{"formula": "NbCo₄Ni", "sg": "F-43m", "case": "neutral nickel vacancy, 24-atom cell", "xc": "AM05", "DOS within ~0.4 eV of E_F [states/eV per atom]": 1.445, "DOS spin polarization near E_F [%]": -54.68, "net spin magnetisation per cell [μ_B]": 17.33, "maximum spin magnetic moment on a single atom [μ_B]": 1.183}
{"formula": "La₃YNi₈", "sg": "Cm", "xc": "TM", "DOS within ~0.4 eV of E_F [states/eV per atom]": 0.660}
{"formula": "Ag₁₃In₃", "sg": "Amm2", "case": "neutral silver vacancy (site 5 of 7), 32-atom cell", "xc": "OFR2", "DOS within ~0.4 eV of E_F [states/eV per atom]": 0.275}
{"formula": "TiMo₇", "sg": "R-3m", "case": "neutral molybdenum vacancy (site 3 of 3), 32-atom cell", "xc": "HSEsol", "DOS within ~0.4 eV of E_F [states/eV per atom]": 0.527}
{"formula": "Cu2Sb-type manganese aluminum germanide", "sg": "P4/nmm", "measured": "ordered moment 1.4 μB (powder, for Mn, neutron diffraction)", "xc": "BEEF-vdW", "DOS within ~0.4 eV of E_F [states/eV per atom]": 0.453, "DOS spin polarization near E_F [%]": -1.47, "maximum spin magnetic moment on a single atom [μ_B]": 2.198}
{"formula": "3R-niobium diselenide", "sg": "R3m", "case": "bismuth atom occupying a selenium lattice site (site 1 of 2), 1 in 32", "xc": "r²SCAN+D3(BJ)", "remark": "doubtful: the cells may differ in a second way, such as a distortion that only some of them made, so their differences needn't come from the stated change", "DOS within ~0.4 eV of E_F [states/eV per atom]": 0.598}
{"formula": "Ca2Pd3Si", "sg": "R-3m", "case": "neutral Pd vacancy, 24-atom cell", "xc": "r²SCAN", "DOS within ~0.4 eV of E_F [states/eV per atom]": 0.339}
{"formula": "Na2NiH4", "sg": "I4/mmm", "case": "neutral Na vacancy, 35-atom cell", "xc": "r²SCAN", "DOS within ~0.4 eV of E_F [states/eV per atom]": 0.138}
{"formula": "A15 Nb₃Si", "sg": "Pm-3n", "case": "gallium atom occupying a silicon lattice site, 1 in 8", "xc": "PBEsol", "DOS within ~0.4 eV of E_F [states/eV per atom]": 1.079}
{"formula": "K₂PdNiH₆", "sg": "P-3m1", "case": "neutral native nickel interstitial, 30-atom cell", "xc": "PBEsol", "DOS within ~0.4 eV of E_F [states/eV per atom]": 0.133}
{"formula": "RbO8", "sg": "P4/mmm", "case": "neutral Rb vacancy, 36-atom cell", "xc": "vdW-DF3-opt1", "DOS within ~0.4 eV of E_F [states/eV per atom]": 0.366}
{"formula": "NbNi₂Sn", "sg": "Fm-3m", "case": "neutral nickel vacancy, 32-atom cell", "xc": "HISS", "DOS within ~0.4 eV of E_F [states/eV per atom]": 0.340}
{"formula": "Nb3B2", "sg": "P4/mbm", "xc": "GAM", "DOS within ~0.4 eV of E_F [states/eV per atom]": 0.317}
{"formula": "Fe5Si3", "sg": "P63/mcm", "case": "Au substituting for Si, 1 in 12", "xc": "AM05", "DOS within ~0.4 eV of E_F [states/eV per atom]": 0.883, "DOS spin polarization near E_F [%]": -50.06, "net spin magnetisation per cell [μ_B]": 35.26, "maximum spin magnetic moment on a single atom [μ_B]": 2.548}
{"formula": "CaIr₂SiGe", "sg": "I4mm", "case": "neutral calcium vacancy, 25-atom cell", "xc": "MS1", "DOS within ~0.4 eV of E_F [states/eV per atom]": 0.340}
{"formula": "ScV4Al8", "sg": "I4/mmm", "case": "Ga substituting for Al (10-fold site), 1 in 16", "xc": "r²SCAN+SOC", "DOS within ~0.4 eV of E_F [states/eV per atom]": 0.598}
{"formula": "MnCo₂", "sg": "Fd-3m", "xc": "HSE06", "DOS within ~0.4 eV of E_F [states/eV per atom]": 0.361, "DOS spin polarization near E_F [%]": -38.79, "maximum spin magnetic moment on a single atom [μ_B]": 4.105}
{"formula": "Rh2Ga5", "sg": "P-1", "xc": "PBEsol", "DOS within ~0.4 eV of E_F [states/eV per atom]": 0.238}
{"formula": "Zr₆CoIn₂", "sg": "P-62m", "case": "tantalum atom occupying a zirconium lattice site (13-fold site), 1 in 18", "xc": "r²SCAN", "DOS within ~0.4 eV of E_F [states/eV per atom]": 1.038}
{"formula": "Y3IrPdAgIn3", "sg": "P3", "case": "Sn substituting for In, 1 in 9", "xc": "LDA", "DOS within ~0.4 eV of E_F [states/eV per atom]": 0.526}
{"formula": "SrMgTiPt₂", "sg": "I-4m2", "case": "cadmium atom occupying a magnesium lattice site, 1 in 5", "xc": "HSE06", "DOS within ~0.4 eV of E_F [states/eV per atom]": 0.622}
{"formula": "Co2Pt2Ni3", "sg": "C2/m", "xc": "HSE06", "remark": "doubtful: the run may have ended in a false, metastable or unconverged electronic or spin state", "DOS within ~0.4 eV of E_F [states/eV per atom]": 0.355, "DOS spin polarization near E_F [%]": -30.46, "maximum spin magnetic moment on a single atom [μ_B]": 2.095}
{"formula": "Sc₄SeS₃", "sg": "Pm-3m", "case": "neutral scandium vacancy (next to 4 S and 2 Se), 32-atom cell", "xc": "PBEsol", "DOS within ~0.4 eV of E_F [states/eV per atom]": 0.519}
{"formula": "Ta₂Mo₉", "sg": "P-1", "case": "hafnium atom occupying a tantalum lattice site, 1 in 6", "xc": "BEEF-vdW", "DOS within ~0.4 eV of E_F [states/eV per atom]": 0.527}